{"formula": "Ca2 O12 Pd2 Se1 Te1", "sg": "C2, #5", "xc": "DFT-PBEsol", "isotropic shear modulus μ (Hill approximation) [GPa]": 54.40, "Hill Young's modulus E_H [GPa]": 140.4, "highest zone-center phonon frequency of the computed cell [cm-1]": 672.9, "E_mix (ref. CaPdSeO₆ and CaPdTeO₆, both P312) [meV per atom]": 2.092, "Poisson's ratio from the Hill-averaged bulk and shear moduli": 0.290, "longitudinal acoustic velocity (polycrystalline average) [km s⁻¹]": 5.996}
{"formula": "Cu2 Hf1 Se4 Tl2", "sg": "C2/m, #12", "case": "neutral Cu monovacancy, 27-atom cell, from the pure elements", "xc": "DFT-r2SCAN", "ΔE_f [eV]": 0.49}
{"formula": "RhO2", "sg": "Pa-3", "case": "(110) surface, 10.2 Å film", "xc": "DFT-HSE06", "remark": "doubtful: it includes the strain energy of another functional's geometry", "surface formation energy [J m-2]": 1.74}
{"formula": "In1 Ni2 O6 Ta1", "sg": "R3, #146", "case": "substitutional N on the O site (site 1 of 2), 1 in 24", "xc": "DFT-r2SCAN", "cell spin magnetic moment [μ_B]": 1, "highest spin moment of any atom [μ_B]": 1.637}
{"formula": "ordered PtSe₁.₅Te₀.₅", "sg": "Pm, #6", "case": "substitutional Sb on the Te site, 1 in 4", "xc": "BEEF-vdW", "DOS within ~0.4 eV of E_F [states/eV per atom]": 0.285}
{"formula": "Ba2AuO2Br", "sg": "R-3m", "case": "neutral Au-on-Br antisite, 24-atom cell, from the pure elements", "xc": "PET-OMat-S (machine-learned potential)", "ΔE_f [eV]": 3.18}
{"formula": "Rh5 V3", "sg": "Amm2, #38", "xc": "DFT-PBEsol", "volume per atom [Å³/atom]": 13.2}
{"formula": "Cu2 La1 Y1", "sg": "Fm3̄m, #225", "xc": "DFT-PBEsol", "bulk modulus B [GPa]": 68}
{"formula": "ordered WSe₀.₇₅Te₁.₂₅", "sg": "P3m1, #156", "case": "substitutional As on the Te site (site 3 of 5), 1 in 15", "xc": "DD-RSH-CAM", "remark": "doubtful", "calculated widest band gap in the vicinity of the Fermi level [eV]": 0.829, "cell spin magnetic moment [μ_B]": 0.500, "highest spin moment of any atom [μ_B]": 0.096}
{"formula": "TaIrZn2", "sg": "F-43m", "case": "(110) surface, 8.7 Å film", "xc": "DFT-r2SCAN", "calculated band-gap energy [eV]": 0.00}
{"formula": "Al1 Co2 Ni1 Pt2", "case": "(010)-oriented film, about 7 Å thick (on the ordered crystal's own axes), with Ru for the outermost Al", "xc": "DFT-HSE06", "remark": "doubtful", "E_vac − E_F [eV]": 4.62}
{"formula": "scheelite-type CaMoO₄", "case": "substitutional Pd on the Mo site, 1 in 4", "xc": "DFT-r2SCAN", "ΔE_sub [eV]": 11.41}
{"formula": "(112̄0)-oriented Al1 As1 In1 Sb1 surface", "sg": "P3m1, #156", "case": "17.3 Å film", "xc": "DFT-HSE06", "valence band maximum below the vacuum level [eV]": 5.20}
{"formula": "orthorhombic PtSi", "sg": "Pnma", "case": "Na substituting for Si, 1 in 16", "xc": "DFT-r2SCAN", "DOS within ~0.4 eV of E_F [states/eV per atom]": 0.214}
{"formula": "(112̄0)-oriented Al1 N1 Ta1 Ti1 surface", "sg": "P6̄m2, #187", "case": "4.5 Å film", "xc": "DFT-r2SCAN", "E_vac − E_F [eV]": 3.71}
{"formula": "BeHg3Se2Te2", "sg": "Pmm2", "xc": "SCAN0", "remark": "doubtful", "calculated widest band gap in the vicinity of the Fermi level [eV]": 0.665, "calculated occupied-unoccupied gap [eV]": 0.665}
{"formula": "Hf4ScNb11C16", "sg": "Immm", "xc": "r²SCAN+SOC", "DOS within ~0.4 eV of E_F [states/eV per atom]": 0.301}
{"formula": "VMo", "sg": "Pm-3m", "case": "(110) surface, 8.6 Å film", "xc": "DFT-HSE06", "calculated band-gap energy [eV]": 0.00}
{"formula": "MgLa2Zn4Si3", "sg": "C222", "xc": "r²SCAN+SOC", "DOS within ~0.4 eV of E_F [states/eV per atom]": 0.302}
{"formula": "SrY2Al9", "sg": "R-3m", "case": "neutral Sr vacancy, 48-atom cell, from the pure elements", "xc": "DFT-HSE06", "remark": "doubtful: it includes the strain energy of another functional's geometry", "ΔE_f [eV]": 1.80}
{"formula": "(010)-oriented Co1 La1 N3 surface", "sg": "C2/m, #12", "case": "6.0 Å film", "xc": "BLYP", "remark": "doubtful: it includes the strain energy of another functional's geometry", "surface formation energy [J m-2]": 0.68}
{"formula": "Fe3 Ge1", "sg": "Pm3̄m, #221", "xc": "vdW-DF-cx", "DOS within ~0.4 eV of E_F [states/eV per atom]": 0.958, "spin polarization around the Fermi energy [%]": -45.73, "highest spin moment of any atom [μ_B]": 2.191, "experiment": "ordered moment = 2.2 μB (for Fe, magnetization and Mossbauer spectroscopy)"}
{"formula": "Ca3Au4", "sg": "R-3", "case": "Zn substituting for Au (site 1 of 3), 1 in 16", "xc": "DFT-r2SCAN", "ΔE_sub [eV]": 1.13}
{"formula": "Cr1 Nb1 O6 Sr2", "sg": "C2/m, #12", "xc": "r²SCANh", "remark": "not the ground state", "calculated widest band gap in the vicinity of the Fermi level [eV]": 2.829, "calculated occupied-unoccupied gap [eV]": 2.829, "highest spin moment of any atom [μ_B]": 2.531, "experiment": "Cr1 Nb1 O6 Sr2 (Fm-3m): band gap = 2.36 eV (diffuse reflectance)"}
{"formula": "(100)-oriented Ba1 Fe2 Se4 surface", "sg": "I4/m, #87", "case": "3.8 Å film", "xc": "DFT-r2SCAN", "E_vac − E_F [eV]": 4.86}
{"formula": "Fe3 V1 Zr2", "sg": "R3̄m, #166", "xc": "DFT-r2SCAN", "remark": "doubtful", "DOS within ~0.4 eV of E_F [states/eV per atom]": 0.834, "spin polarization around the Fermi energy [%]": 2.72, "highest spin moment of any atom [μ_B]": 1.962}
{"formula": "Ga5 Ru1 U1", "sg": "P4/mmm, #123", "xc": "DFT-r2SCAN", "remark": "not the ground state", "DOS within ~0.4 eV of E_F [states/eV per atom]": 0.628, "spin polarization around the Fermi energy [%]": 30.14, "highest spin moment of any atom [μ_B]": 2.037}
{"formula": "Ga1 Sb1", "sg": "R3̄m, #166", "xc": "DFT-PBEsol", "DOS within ~0.2 eV of E_F [states/eV per atom]": 0.046}
{"formula": "(112̄0)-oriented Cu1 Ni2 Ru1 surface", "sg": "R3m, #160", "case": "6.4 Å film", "xc": "DFT-r2SCAN", "average distance from each atom to its closest neighbor [Å]": 2.405, "distance between the top and bottom atomic planes of the slab [Å]": 5.065, "minimum distance between any two atoms [Å]": 2.336}
{"formula": "Ta3Al2C", "sg": "P4132", "case": "(001) surface, 3.5 Å film", "xc": "MS1", "remark": "doubtful: it includes the strain energy of another functional's geometry", "surface formation energy [J m-2]": 2.93}
{"formula": "CoPtSi2", "sg": "P21", "xc": "DFT-r2SCAN", "cell parameter a [Å]": 4.523, "b-axis lattice constant [Å]": 4.640, "cell parameter along the c axis [Å]": 4.774, "crystal density [g/cm³]": 10.29, "average distance from each atom to its closest neighbor [Å]": 2.340, "conventional unit-cell parameter β [deg]": 91.31}
{"formula": "(0001)-oriented Rh3 V1 surface", "sg": "P6₃/mmc, #194", "case": "6.4 Å film", "xc": "r²SCAN+rVV10", "surface formation energy [J m-2]": 2.87}